{"compound": "antifluorite Mg₂Ge", "space_group": "Fm3̄m", "method": "r2SCAN", "magnetization M [μB/atom]": 0.00}
{"compound": "Sc2TaC2Br", "space_group": "P-6m2", "method": "r2SCAN", "magnetization M [μB/atom]": 0.00}
{"compound": "LaMn₂Ge₂", "space_group": "I4/mmm", "method": "r2SCAN", "magnetization M [μB/atom]": 0.00, "experiment": "saturation moment per atom 0.624 μB (single crystal, 10 K, SQUID magnetometry)"}
{"compound": "KCa₄Y₃ZrSb₃Se₄Cl", "space_group": "P4/nmm", "method": "LDA", "magnetization M [μB/atom]": 0.00}
{"compound": "SrBiZnVO₆", "space_group": "Pnma", "method": "r2SCAN", "magnetization M [μB/atom]": 0.00}
{"compound": "Sn3O2F2", "space_group": "Fdd2", "method": "r2SCAN+rVV10", "magnetization M [μB/atom]": 0.00}
{"compound": "Hf₃O₄(CO₄)", "space_group": "I4̄2m", "method": "r2SCAN", "magnetization M [μB/atom]": 0.00}
{"compound": "CaPbTe2", "space_group": "R-3m", "method": "r2SCAN+rVV10", "magnetization M [μB/atom]": 0.00}
{"compound": "Ge₄TeSe₃", "space_group": "P3m1", "method": "r2SCAN", "magnetization M [μB/atom]": 0.00}
{"compound": "Zn₈Be₂₃GeTe₃₂", "space_group": "P4̄2m", "method": "r2SCANh", "magnetization M [μB/atom]": 0.00}
{"compound": "MgCu₃", "space_group": "Pm3̄m", "method": "r2SCAN", "magnetization M [μB/atom]": 0.00}
{"compound": "Ni₂₆IrPt₄AuGe₃₀BAs", "space_group": "Pm", "method": "r2SCAN", "magnetization M [μB/atom]": 0.00}
{"compound": "Ca₃Hf₇C₅O₃N₂", "space_group": "P4/mmm", "method": "r2SCAN", "magnetization M [μB/atom]": 0.00}
{"compound": "InSi23", "space_group": "Pm-3n", "method": "r2SCAN", "magnetization M [μB/atom]": 0.00}
{"compound": "KLa3Ga4", "space_group": "Pmmn", "method": "r2SCAN+rVV10", "magnetization M [μB/atom]": 0.00}
{"compound": "MnAuAlO4", "space_group": "P2/c", "method": "r2SCAN+U", "remark": "the magnetic order is undecided", "magnetization M [μB/atom]": 0.43}
{"compound": "NaC₇Bi₃", "space_group": "P6/m", "method": "r2SCAN+rVV10", "magnetization M [μB/atom]": 0.00}
{"compound": "SrHf8C2N8", "space_group": "P21/m", "method": "r2SCAN", "magnetization M [μB/atom]": 0.00}
{"compound": "AlSe", "space_group": "R3m", "method": "r2SCAN+rVV10", "magnetization M [μB/atom]": 0.00}
{"compound": "Sn3NbOF11", "space_group": "P1", "method": "r2SCAN", "magnetization M [μB/atom]": 0.00}
{"compound": "Sr₇Ag₂₄BeF₄₈", "space_group": "Cm", "method": "r2SCAN", "remark": "the magnetic order is undecided", "magnetization M [μB/atom]": 0.10}
{"compound": "Fe₄CoBi₂", "space_group": "I4/mcm", "method": "r2SCAN", "magnetization M [μB/atom]": 1.88}
{"compound": "La2Co5Ga2", "space_group": "R-3m", "method": "r2SCAN", "magnetization M [μB/atom]": 0.26}
{"compound": "Pa₂GeO₆", "space_group": "P2₁/m", "method": "r2SCAN+rVV10", "magnetization M [μB/atom]": 0.00}